Computed values

Crystal, Space group, Case, Method, Remark, Result, experiment
orthorhombic ordered NbAs0.5P0.5(010) surface, #44, 6.8 Å film, DFT-PBE, doubtful: it includes the strain energy of another functional's geometry, surface energy σ 2.43 J m-2, -
fcc Ti(001) surface, -, 12.2 Å film, PET-MAD-S 1.6 (machine-learned potential), -, surface energy σ 1.72 J m-2, "Ti (phase not stated): mean surface energy 1.69 J/m² (solid-vapor, at the melting point)"
GaAlP2, R3m, "(11-20) surface, 7.7 Å film", HSE06@PBE, -, E_vac − E_VBM 6.01 eV, -
Sr4SeS3, Pm-3m, -, r²SCAN+D3(BJ), -, incompressibility 52 GPa, -
2H-WTe2, P63/mmc, -, HSE06@PBE, -, computed lowest direct band-gap energy E_dir 1.423 eV, -
monoclinic BiTaSe4, #10, -, PBE+D3(BJ), -, density of electronic states g(E) within roughly 0.2 eV on either side of the Fermi level 0.171 states/eV per atom, -
TiO2(B), #12, "(001) facet, 12.5 Å film", PBE+U, -, electron affinity 3.84 eV, "TiO2 (rutile, P42/mnm): electron affinity 3.9 eV (approximate)"
β-PbO, #57, "2D slab, 2 layers", revPBE+D3(BJ), -, computed lowest direct band-gap energy E_dir 2.415 eV, "bulk PbO (P4/nmm): smallest direct gap 2.84 eV (300 K, optical absorption)"
ilmenite-type ZnTiO3, R-3, "(11-20) surface, 10.1 Å film", SevenNet-0 (machine-learned potential), -, surface energy σ 0.96 J m-2, -
W4Mo, Fmmm, "(010) surface, 4.5 Å film", revPBE, doubtful: it includes the strain energy of another functional's geometry, surface energy σ 3.10 J m-2, -
orthorhombic ordered Ge0.5Si0.5O2(010) surface, #65, 15.3 Å film, PBE+D3(BJ), doubtful: it includes the strain energy of another functional's geometry, surface energy σ 1.37 J m-2, -
monoclinic WReS3Te, #11, "2D slab, 2 layers", r²SCAN+rVV10, -, electron work function 4.00 eV, -
hexagonal MoN, #194, "Bi_Mo defect (site 1 of 2), 1 in 16", DFT (LDA), -, ΔE_sub 6.60 eV, -
ThCr2Si2-type BaFe2As2, -, -, DFT-PBE, doubtful, a-axis length 3.972 Å; c-axis length 12.65 Å, "a = 3.957, c = 12.969 Å (tetragonal, 175 K)"
lonsdaleite (C), #194, "(10-10) facet, 4.3 Å film, hydrogen-capped", PET-MAD-S 1.6 (machine-learned potential), -, surface energy γ relative to the bulk crystal and gas-phase H2 -0.642 J m-2, -
monoclinic Si8Ge7C, #6, -, GFN1-xTB (tight binding), -, volume per atom 21.6 Å^3/atom, -